Computed values

When AgAsHgS$_{3}$ in Cc ((001) plane strained biaxially by -1.5%) is calculated with HSE06@PBE, the computed band gap is 2.1 eV. When unstrained AgAsHgS3 (Cc) is measured, the band gap is 1.9 eV (powder). When ordered InTe$_{0.25}$Se$_{0.25}$S$_{0.5}$ in P3m1 (P3m1-type order, 12% pairs of dissimilar atoms) is calculated with PET-OMAD-S (machine-learned potential) (remark: doubtful: it includes the strain energy of another functional's geometry), the formation energy is -0.4 eV per atom. When Si8CGe7 in C2 (+0.75% biaxial strain in the (001) plane) is calculated with DFT-PBEsol, the volume is 20 Å³ per atom. When C$_{2}$TaV in P2/m is calculated with LAK, the density of states within about 0.4 eV of the Fermi level is 0.441 states/eV per atom. When hexagonal Mg$_{2}$Ni ((11-20) plane strained biaxially by -1%) is calculated with EAM (force field) (remark: doubtful: it relaxed to a cell whose proportions differ from the given one's by over 8%), the volume is 19 Å³ per atom. In the lab, unstrained Mg2Ni (P6222) shows a volume of 17.25 Å³/atom (diffraction). We ran PBE+U on GdCu3P3 in P63/mmc and found that its volume is 17 Å³ per atom. When HfCl3 in P-31m is calculated with PBE+D3(BJ), the density of states at the Fermi level is 0.742 states/eV per atom. When ordered WS$_{1.25}$Se$_{0.75}$ in Cm is calculated with PBE+D3(BJ), the mean distance from the W site to its 6 nearest neighbours is 2.456 Å. When ordered Mg0.5Zn0.5Cl2 in P2/m (same cell size and shape as MgCdCl4) is calculated with PBE+D3(BJ) (remark: without LO-TO splitting), the highest zone-center phonon is 302 cm⁻¹. We ran SevenNet-l3i5 (machine-learned potential) on Zr3NbN4 in Pm-3m and found that its shear modulus (Hill average) is 113.8 GPa, its Young's modulus (Hill average) is 296.7 GPa, its elastic constant C11 is 482.8 GPa, its elastic constant C12 is 136.8 GPa, its elastic constant C44 is 85.43 GPa and its Poisson's ratio (Hill average) is 0.304. We ran DFT-r2SCAN on Ni$_{2}$Si$_{4}$TiW in P2/m (at 8 GPa) and found that its computed band gap is 0.0 eV. We ran DFT-r2SCAN on GeHfO$_{4}$ in Cmmm and found that its electron effective mass is 0.36 electron masses. When Cd$_{3}$H$_{4}$O$_{5}$ in P-3m1 is calculated with PBEsol+D3 (remark: doubtful), the hole mass (harmonic mean over directions) is 1.052 m_e. When Bi$_{2}$CrMnYb in P3m1 ((0001) plane strained biaxially by +3%) is calculated with DFT-PBE (remark: 4f moments left out), the magnetic moment is 0.1 μB per atom. We ran DFT-PBE on face-centered cubic Au ((001) plane strained biaxially by +4.5%) and found that its volume is 18 Å³ per atom. In the lab, unstrained Au (Fm-3m) shows a volume of 16.96 Å³/atom (diffraction). We ran DFT-r2SCAN on BiMgNa in P4/nmm and found that its volume is 29 Å³ per atom.